Experimentally, unstrained CoB (Pnma) has a volume of 7.86 Å³/atom (diffraction). We ran r²SCAN on CoB [Pnma] (+1.5% biaxial strain in the (010) plane) and found that its average volume per atom is 8 Å³/atom.

We ran PET-OMat-S (machine-learned potential) on orthorhombic Ti2VSi3 [Amm2] and found that its average volume per atom is 14 Å³/atom.

When cubic MgZrIrIn [F-43m] is calculated with r²SCAN, the average volume per atom is 18 Å³/atom.

We ran r²SCAN on tetragonal In3Sc2Au2Zn [P-4m2] and found that its average volume per atom is 20 Å³/atom.

We ran GGA-PBEsol on orthorhombic TiPt2 [Cmcm] and found that its average volume per atom is 15 Å³/atom.

We ran GGA-PBEsol on orthorhombic NbTi2MoB4 [Amm2] and found that its average volume per atom is 10 Å³/atom.

We ran MACE-MPA-0 (machine-learned potential) on YZn2Ga2 [I4/mmm] and found that its average volume per atom is 18 Å³/atom.

When orthorhombic CrNb2CN2 [Immm] (+1.5% biaxial strain in the (010) plane) is calculated with HSE, the average volume per atom is 10 Å³/atom.

When YPdAlSi2 [I-4m2] is calculated with SevenNet-0 (machine-learned potential), the average volume per atom is 17 Å³/atom.

We ran GGA-PBEsol on tetragonal MnInSn [I4mm] and found that its average volume per atom is 20 Å³/atom.

We ran GGA-PBEsol on hexagonal calcium monophosphide [P-62m] and found that its average volume per atom is 23 Å³/atom.

When cubic MnPd2Pb [Fm-3m] (-1.2% biaxial strain in the (001) plane) is calculated with LAK, the average volume per atom is 19 Å³/atom.